DFT results

- La2Ni2Cl in No. 12: DFT (r2SCAN) calculated band gap 0.00 eV
- RbTlO in No. 12: DD-r2SCANH with spin-orbit coupling calculated band gap 2.70 eV
- Na2CdSiO4 in No. 31: DFT (r2SCAN) calculated band gap 2.82 eV
- Y8B9F8 in No. 38: r2SCAN+rVV10 calculated band gap 0.00 eV
- BaPbSnO3 in No. 11: hybrid DFT (HSE06) calculated band gap 1.64 eV
- Mg(CN)2 in No. 215: GW (G0W0 from r2SCAN) calculated band gap 11.18 eV
- palladium(III) chloride in No. 71: hybrid DFT (HSE06) calculated band gap 0.24 eV
- scandium carbodiimide in No. 12: hybrid DFT (HSE06) calculated band gap 4.03 eV
- copper monochloride in No. 164: hybrid DFT (HSE06) calculated band gap 2.75 eV [measured: CuCl (F-43m): band gap 3.4 eV (direct)]
- InPS4 in No. 82: hybrid DFT (HSE06) calculated band gap 3.32 eV [measured: band gap 3.44 eV]
- LiNiZn2 in Fm-3m: DFT (r2SCAN) calculated band gap 0.00 eV
- Rb2PtI6 in Fm-3m: GW (G0W0 from r2SCAN) calculated band gap 1.75 eV [measured: band gap 1.33 eV (powder)]
- CsK4Bi2 in No. 166: r2SCAN+rVV10 calculated band gap 0.10 eV
- SnTaO3F in No. 7: r2SCAN+rVV10 calculated band gap 2.94 eV
- rhombohedral PrNiO3: DFT (r2SCAN) (remark: 4f levels left out) calculated band gap 0.00 eV
- Cu2ZrSeI4 in No. 79: hybrid DFT (HSE06) calculated band gap 1.36 eV